Q: What does DFT-PBEsol give for Pd6Si2Ge (space group P-6, No. 174)?
A: The ρ is 9.976 g/cc, the mean nearest-neighbor separation is 2.476 Å, the unit-cell edge length a is 6.538 Å, the cell parameter along the c axis is 3.450 Å, the average distance from Ge to its 9 nearest neighbors is 2.639 Å and the average distance from Si to its 9 nearest neighbors is 2.503 Å.

Task: estimate the DFT-PBE result for Sc3SN2 (space group Immm, No. 71).
Answer: ρ 3.969 g/cc, mean nearest-neighbor separation 2.254 Å, unit-cell edge length a 3.296 Å, b-axis length 4.878 Å, cell parameter along the c axis 10.15 Å and average distance from S to its 6 nearest neighbors 2.519 Å

Q: What does DFT (r2SCAN) give for GeCSi6 (space group R3, No. 146)?
A: The ρ is 3.269 g/cc, the mean nearest-neighbor separation is 2.134 Å, the unit-cell edge length a is 8.919 Å, the cell parameter along the c axis is 5.599 Å, the average distance from Ge to its 4 nearest neighbors is 2.277 Å and the average distance from C to its 4 nearest neighbors is 2.034 Å.

Q: What does DFT-PBE give for Fe3NiSbAs7 (space group Pm, No. 6)?
A: The ρ is 7.434 g/cc, the mean nearest-neighbor separation is 2.367 Å, the unit-cell edge length a is 5.320 Å, the b-axis length is 3.029 Å, the cell parameter along the c axis is 12.10 Å and the lattice angle β of the conventional cell is 90.63 °.

Task: estimate the DFT-PBE result for PbGeTi2O6 (space group I4mm, No. 107).
Answer: ρ 5.607 g/cc, mean nearest-neighbor separation 1.954 Å, unit-cell edge length a 5.357 Å, cell parameter along the c axis 9.732 Å, average distance from Pb to its 4 nearest neighbors 2.552 Å and average distance from Ge to its 4 nearest neighbors 2.146 Å

Experiment gives Nb2O5 (monoclinic) a density of 4.6 g/cm³.
Task: estimate the DFT-PBEsol result for niobia (Nb2O5) (space group Cmcm, No. 63).
Answer: ρ 4.513 g/cc, mean nearest-neighbor separation 1.872 Å, unit-cell edge length a 3.794 Å, b-axis length 9.956 Å, cell parameter along the c axis 10.36 Å and average distance from Nb to its 6 nearest neighbors 2.008 Å

Task: estimate the DFT-PBEsol result for Al6SbAs5 (space group P31m, No. 157).
Answer: ρ 3.815 g/cc, mean nearest-neighbor separation 2.476 Å, unit-cell edge length a 7.037 Å, cell parameter along the c axis 6.681 Å, average distance from Sb to its 4 nearest neighbors 2.638 Å and average distance from As to its 4 nearest neighbors 2.467 Å

Task: estimate the DFT-PBEsol result for KRbH2 (space group P4/mmm, No. 123).
Answer: ρ 2.176 g/cc, mean nearest-neighbor separation 2.890 Å, average distance from Rb to its 6 nearest neighbors 2.890 Å and average distance from K to its 6 nearest neighbors 2.890 Å

Task: estimate the DFT-PBEsol result for YLu3O6 (space group R3, No. 146).
Answer: ρ 8.651 g/cc, mean nearest-neighbor separation 2.178 Å, unit-cell edge length a 5.647 Å, cell parameter along the c axis 14.80 Å, average distance from Y to its 6 nearest neighbors 2.278 Å and average distance from Lu to its 6 nearest neighbors 2.232 Å

Task: estimate the DFT-PBEsol result for Mg2TeS (space group P4/mmm, No. 123).
Answer: ρ 3.957 g/cc, mean nearest-neighbor separation 2.782 Å, average distance from Te to its 6 nearest neighbors 2.796 Å and average distance from S to its 6 nearest neighbors 2.796 Å

Q: What does DFT (r2SCAN) give for Ag8OF3 (space group P-3m1, No. 164)?
A: The ρ is 8.813 g/cc, the mean nearest-neighbor separation is 2.384 Å, the unit-cell edge length a is 6.095 Å, the cell parameter along the c axis is 5.481 Å, the average distance from F to its 6 nearest neighbors is 2.434 Å and the average distance from O to its 6 nearest neighbors is 2.345 Å.

Q: What does DFT-PBEsol give for Zn4TeSe2S (space group P-42m, No. 111)?
A: The ρ is 5.251 g/cc, the mean nearest-neighbor separation is 2.412 Å, the unit-cell edge length a is 5.677 Å, the cell parameter along the c axis is 5.683 Å, the average distance from Se to its 4 nearest neighbors is 2.457 Å and the average distance from Te to its 4 nearest neighbors is 2.569 Å.

Task: estimate the DFT-PBE result for In4AlGaAs6 (space group C222).
Answer: ρ 5.053 g/cc, mean nearest-neighbor separation 2.590 Å, unit-cell edge length a 6.029 Å, b-axis length 18.18 Å, cell parameter along the c axis 6.029 Å and average distance from Ga to its 4 nearest neighbors 2.534 Å

Task: estimate the DFT-PBEsol result for In2Ga3As3N2 (space group C2, No. 5).
Answer: ρ 5.995 g/cc, mean nearest-neighbor separation 2.155 Å, unit-cell edge length a 11.80 Å, b-axis length 5.440 Å, cell parameter along the c axis 8.379 Å and lattice angle β of the conventional cell 134.6 °

Task: estimate the DFT-PBEsol result for CsRbPdCl6 (space group F-43m, No. 216).
Answer: ρ 3.558 g/cc, mean nearest-neighbor separation 2.588 Å, unit-cell edge length a 10.01 Å, average distance from Rb to its 12 nearest neighbors 3.545 Å and average distance from Cs to its 12 nearest neighbors 3.545 Å

Q: What does DFT-PBEsol give for Al8As3PSb4 (space group I-4m2)?
A: The ρ is 3.881 g/cc, the mean nearest-neighbor separation is 2.507 Å, the unit-cell edge length a is 8.335 Å, the cell parameter along the c axis is 11.81 Å, the average distance from As to its 4 nearest neighbors is 2.497 Å and the average distance from P to its 4 nearest neighbors is 2.438 Å.

When BaSi6 (Cmcm) is measured, a = 4.479, b = 10.368, c = 11.963 Å (293 K, diffraction, on the paper's own axes).
Task: estimate the DFT (LDA) result for BaSi6 (space group Cmcm, No. 63).
Answer: ρ 3.752 g/cc, mean nearest-neighbor separation 2.499 Å, unit-cell edge length a 4.454 Å, b-axis length 10.29 Å, cell parameter along the c axis 11.82 Å and average distance from Ba to its 18 nearest neighbors 3.407 Å

Task: estimate the DFT-PBE result for Li4Ta3NbO12 (space group R3).
Answer: ρ 6.550 g/cc, mean nearest-neighbor separation 1.948 Å, unit-cell edge length a 5.191 Å, cell parameter along the c axis 27.88 Å, average distance from Ta to its 6 nearest neighbors 2.010 Å and average distance from Nb to its 6 nearest neighbors 2.008 Å

Q: What does DFT-PBEsol give for MgCd3SnSiO8 (space group R3m, No. 160)?
A: The ρ is 6.183 g/cc, the mean nearest-neighbor separation is 1.921 Å, the unit-cell edge length a is 6.153 Å, the cell parameter along the c axis is 15.64 Å, the average distance from Mg to its 6 nearest neighbors is 2.170 Å and the average distance from Cd to its 6 nearest neighbors is 2.290 Å.

Q: What does DFT-PBEsol give for Ag3Li2Cd (space group P-3m1, No. 164)?
A: The ρ is 7.675 g/cc, the mean nearest-neighbor separation is 2.691 Å, the unit-cell edge length a is 4.504 Å, the cell parameter along the c axis is 5.541 Å, the average distance from Cd to its 8 nearest neighbors is 2.828 Å and the average distance from Li to its 8 nearest neighbors is 2.744 Å.

Q: What does DFT (r2SCAN) give for VMo2NbO8 (space group Pmmm, No. 47) (remark: doubtful)?
A: The ρ is 5.890 g/cc, the mean nearest-neighbor separation is 1.966 Å, the unit-cell edge length a is 2.798 Å, the b-axis length is 6.796 Å, the cell parameter along the c axis is 6.875 Å and the average distance from Mo to its 6 nearest neighbors is 2.009 Å.

Task: estimate the PBE+D3(BJ) result for ZrNbMo4S12 (space group Cm, No. 8).
Answer: ρ 4.939 g/cc, mean nearest-neighbor separation 2.411 Å, unit-cell edge length a 11.82 Å, b-axis length 9.768 Å, cell parameter along the c axis 5.622 Å and lattice angle β of the conventional cell 99.31 °

Q: What does DFT-PBE give for YAlSc4N6 (space group Cm, No. 8)?
A: The ρ is 4.561 g/cc, the mean nearest-neighbor separation is 2.212 Å, the unit-cell edge length a is 16.53 Å, the b-axis length is 3.188 Å, the cell parameter along the c axis is 5.553 Å and the lattice angle β of the conventional cell is 109.1 °.

Q: What does DFT-PBEsol give for MgCdCu4Si2Se8 (space group Pm)?
A: The ρ is 5.131 g/cc, the mean nearest-neighbor separation is 2.361 Å, the unit-cell edge length a is 6.503 Å, the b-axis length is 7.956 Å, the cell parameter along the c axis is 6.747 Å and the lattice angle β of the conventional cell is 90.00 °.